Compound; Symmetry; Case; Functional; Remark; Result; observed
ScInN2(11-20) slab; R-3m; 4.9 Å thick film; DFT-PBEsol; -; surface energy σ 2.36 J/m2; -
YScGeSiO7; P1; -; DFT-PBEsol; -; electron effective mass 0.52 m0; -
InGa2P3; P3m1; neutral P vacancy (next to 4 Ga), 24-atom cell; DFT-PBEsol; doubtful: the moment doesn't fit the electron count, so bands are partly filled on this k-mesh; "total spin moment per cell 0.554 μB; largest local magnetic moment (spin contribution) 0.052 μB"; -
SnSi7C6Ge2; Pm; Fe_Si (site 6 of 7), dopant: Fe, 14.3%; r2SCAN+rVV10; doubtful: the cells may differ in a second way, such as a distortion that only some of them made, so their differences needn't come from the stated change; "total spin moment per cell 2.475 μB; largest local magnetic moment (spin contribution) 2.206 μB"; -
tungstenite (WS2); P63/mmc; ultrathin sheet, 1 monolayer; DFT (LDA); -; ionisation energy 5.95 eV; WS2 (R3m): ionisation energy = 5.74 eV (film, 1 layer)
LaScSi(100) slab; I4/mmm; 4.3 Å thick film; SevenNet-0 (machine-learned potential); -; surface energy σ 0.92 J/m2; -
C49 ZrSi2(001) slab; -; 3.7 Å thick film; DFT (r2SCAN); doubtful; density of states N(E) averaged over approximately EF ± 0.2 eV 0.522 states/eV per atom; -
MnNiTe2; P-3m1; -; DFT-PBE; -; "density of states N(E) averaged over approximately EF ± 0.2 eV 0.579 states/eV per atom; Fermi-surface average of vF 4.286 10⁵ m/s; spin polarisation near the Fermi level 9.59 %; largest local magnetic moment (spin contribution) 3.330 μB"; -
InN; F-43m; (110) surface, 5.3 Å film; DFT-PBEsol; -; EA 4.61 eV; InN (P63mc): electron affinity = 5.8 eV
In2AlPAs2; Cm; -; DFT (LDA); -; "unit cell dimension a 13.64 Å; lattice parameter b 4.130 Å; c-axis lattice parameter 5.828 Å; crystallographic density Dx 4.888 g/cc; nearest-neighbor distance averaged over all atoms 2.443 Å; β (conventional cell) 115.1 deg"; -
B1 NbC; -; O_C, 1 out of 16; DFT-PBE; doubtful: it includes the strain energy of another functional's geometry; substitutional energy -2.98 eV; -
BiSbI6; R3; -; r2SCAN+rVV10; -; electron effective mass 0.52 m0; -
GeSi2N4; I-42d; neutral Si-on-Ge antisite, 28-atom cell; hybrid DFT (HSE06); -; "calculated widest band gap in the vicinity of the Fermi level 4.649 eV; calculated gap between the highest occupied and lowest unoccupied levels 4.649 eV"; -
Ti2GeO6; C2; -; DFT-PBE; -; "crystallographic density Dx 2.675 g/cc; nearest-neighbor distance averaged over all atoms 1.782 Å; unit cell dimension a 9.520 Å; lattice parameter b 5.657 Å; c-axis lattice parameter 6.097 Å; β (conventional cell) 91.43 deg"; -
RbKBa3Sr3; Pm; -; DFT-PBEsol; -; ΔHf 0.12 eV/atom; -
Ti3MoSi8; Imm2; V_Ti^{0} (site 2 of 2), vs. pure elements, 36 atoms/cell; PET-OMat-S (machine-learned potential); -; energy of formation 2.63 eV; -
Ge3Si3N8; P31c; neutral N vacancy (next to 3 Si), 28-atom cell; DFT (LDA); doubtful; total spin moment per cell 1 μB; -
ScAl2InO6; R3; neutral Al vacancy (site 2 of 2), 40-atom cell; DFT (r2SCAN); -; "total spin moment per cell 3 μB; largest local magnetic moment (spin contribution) 0.500 μB"; -
Mg3STe2(11-20) slab; P3m1; 8.7 Å thick film; SevenNet-l3i5 (machine-learned potential); -; surface energy σ 0.27 J/m2; -
InGaAl2O6; Cm; -; DFT (r2SCAN); -; average volume per atom 10.8 Å³/atom; -
Al5PAs4(100) slab; I-4; 17.8 Å thick film; HSE06@PBE; -; calculated bandgap energy 0.79 eV; -
CaHgSb; P-62m; -; PET-OMAD-S (machine-learned potential); -; average volume per atom 26.8 Å³/atom; -
orthorhombic YMnO3; Pnma; (100) surface, 11.2 Å film; DFT-PBEsol; -; "nearest-neighbor distance averaged over all atoms 1.973 Å; film thickness measured between the outermost atomic centers 10.09 Å; shortest interatomic distance 1.846 Å"; -
TaSi; P63/mmc; -; DFT-PBEsol; -; density of states N(E) averaged over approximately EF ± 0.2 eV 0.811 states/eV per atom; -
ramsdellite MnO2; Pnma; (001) surface, 6.9 Å film; DFT-PBEsol; not the ground state; magnetic moment per atom 1.00 μB per atom; -
gamma-MoC(11-20) slab; -; 5.8 Å thick film; DFT (r2SCAN); -; surface energy σ 3.55 J/m2; -
MgZnO2; R-3m; (11-20) surface, 7.6 Å film; DFT-PBE; -; ionisation energy 4.72 eV; -
GaAl3PAs3; Cm; -; WC; -; average volume per atom 22.3 Å³/atom; -
B31 NiSi(110) slab; -; 5.6 Å thick film; DFT-PBEsol; -; density of states N(E) averaged over approximately EF ± 0.2 eV 0.509 states/eV per atom; -
ScTlS2; P63/mmc; As_S, 1 out of 16; DFT (r2SCAN); -; "unit cell dimension a 3.799 Å; c-axis lattice parameter 14.95 Å; ⟨d⟩ from the doped site to its 3 NNs 2.748 Å; volume change per atom 0.420 %"; -
TiTaSi4(110) slab; F222; 6.2 Å thick film; PET-OMAD-S (machine-learned potential); -; surface energy σ 2.62 J/m2; -
TiAsCl; P3m1; -; PBE+D3(BJ); -; "unit cell dimension a 3.457 Å; c-axis lattice parameter 5.897 Å; crystallographic density Dx 4.306 g/cc; nearest-neighbor distance averaged over all atoms 2.501 Å; mean layer spacing 5.897 Å"; -